DFT results

We ran MACE-MPA-0 (machine-learned potential) on intermetallic Fe3Co2Ni [Cmmm] (remark: doubtful: it relaxed to a cell whose proportions differ from the given one's by over 8%) and found that its B0 is 193 GPa.
When HfZrCrN3 (hafnium zirconium chromium nitride) [I4mm] is calculated with PET-OMat-S (machine-learned potential), the B0 is 232 GPa.
When BeSnP2 (beryllium tin phosphide) [I-42d] is calculated with PBE, the B0 is 73 GPa.
When TiNiSi2 [Pmmn] is calculated with PET-OMat-S (machine-learned potential), the B0 is 139 GPa.
When B5P3As2 [Imm2] is calculated with PET-OMat-S (machine-learned potential), the B0 is 139 GPa.
When ordered Hf0.75Zr0.25GeSi [C222] is calculated with PET-OMat-S (machine-learned potential), the B0 is 122 GPa.
When BSb [F-43m] is calculated with AM05, the B0 is 105 GPa.
When ordered BeAl0.5Ga1.5O4 [Pm] is calculated with MACE-MPA-0 (machine-learned potential), the B0 is 142 GPa.
We ran SevenNet-0 (machine-learned potential) on ordered CuGa0.5Al0.5O2 [Pnnm] and found that its B0 is 163 GPa.
When ordered InGa0.5Al0.5O3 [R3] is calculated with PBEsol, the B0 is 179 GPa.
When ordered Sr0.5Ca0.5MgO4 [P-1] is calculated with MACE-MPA-0 (machine-learned potential), the B0 is 108 GPa.
We ran PBEsol on Sc2InGaO6 [P-3m1] and found that its B0 is 168 GPa.
We ran PBE+D3(BJ) on GeSSe [P3m1] and found that its B0 is 40 GPa.
In the lab, GdAlO3 (orthorhombic perovskite, Pnma) shows a bulk modulus of 191 GPa (single crystal, single-crystal XRD). When GdAlO3 [C2/m] is calculated with MACE-MPA-0 (machine-learned potential), the B0 is 140 GPa.
When GeBiSbTe4 [R3m] is calculated with LDA, the B0 is 43 GPa.
We ran EAM (force field) on intermetallic CoCu2 [I4/mmm] and found that its B0 is 129 GPa.
When SrPbTi2O6 (strontium lead titanium oxide) [Fm-3m] is calculated with RPBE, the B0 is 159 GPa.
When intermetallic SrMgScCd [P4mm] is calculated with SevenNet-l3i5 (machine-learned potential), the B0 is 35 GPa.
When Ti7Nb3Si6 (titanium niobium silicide) [P-62m] is calculated with SevenNet-0 (machine-learned potential), the B0 is 146 GPa.
We ran rev-vdW-DF2 on ordered MoS0.25Se0.25Te1.5 [Pm] and found that its B0 is 41 GPa.
When Ti2CoAl3 [P4mm] is calculated with PBEsol, the B0 is 127 GPa.
When ordered Sn0.125Si0.875C [F-43m] is calculated with MACE-MPA-0 (machine-learned potential), the B0 is 199 GPa.
We ran SevenNet-0 (machine-learned potential) on intermetallic CoNi2Al2 [Imm2] (remark: doubtful: it relaxed to a cell whose proportions differ from the given one's by over 8%) and found that its B0 is 179 GPa.
We ran PET-MAD-S 1.6 (machine-learned potential) on ordered PdSi0.75Ge0.25 [Pm] and found that its B0 is 140 GPa.